Crystal & Space group & Case & Functional & Remark & Cell volume per atom [A^3/atom] & expt. \\
\hline
Hg5Se2Te3 & C2 & +3% biaxial strain in the (001) plane & PBE & - & 35.2 & - \\
BaTi2HfO6 & P4/mmm & - & r²SCAN & - & 11.8 & - \\
Ga5N2As3 & I-4m2 & - & LDA & - & 17.1 & - \\
BaCoPtAs2 & I-4m2 & - & MACE-MPA-0 (machine-learned potential) & not the ground state & 21.5 & - \\
Al6P2As3Sb & Cm & +1.6% uniaxial strain along [001] & PET-MAD-S 1.6 (machine-learned potential) & - & 23.4 & - \\
ZrTiSi4 & Amm2 & - & MACE-MPA-0 (machine-learned potential) & - & 15.5 & - \\
thorium brannerite (ThTi2O6) & - & - & r²SCAN & - & 12.9 & volume 12.84 Å³/atom (diffraction) \\
titanium dioxide & P3_121 & - & PBE & - & 20.2 & TiO2 (P42/mnm): volume 10.39 Å³/atom (diffraction) \\